DFT results

As measured, SnC2N2S2 (P-1) has a volume of 19.85 Å³/atom (diffraction). With rVV10, we obtain for SnC₂N₂S₂ (space group P-1, no. 2) an average volume per atom of 19.6 Å³/atom.
Measurements on CuAu (P4/mmm) find a volume of 14.39 Å³/atom (diffraction). With optPBE-vdW, we obtain for L11-ordered CuAu an average volume per atom of 15.6 Å³/atom.
Calculations on La2O2BrI (space group P4mm) with rVV10 yield an average volume per atom of 24.3 Å³/atom.
With optPBE-vdW, we obtain for PdZn₂Ru (space group Cmmm, no. 65) an average volume per atom of 14.3 Å³/atom.
Calculations on PdY (space group Cmcm, no. 63) (+2.4% strain applied along the [010] axis) with OFR2 yield an average volume per atom of 21.9 Å³/atom.
With r2SCAN, we obtain for GeSi4 (space group C2/m) an average volume per atom of 20.6 Å³/atom.
Calculations on WRhNi4 (space group F-43m) with mBEEF yield an average volume per atom of 11.4 Å³/atom.
With PBEsol, we obtain for Ag2GeSeTe (space group P21/m) an average volume per atom of 22.9 Å³/atom.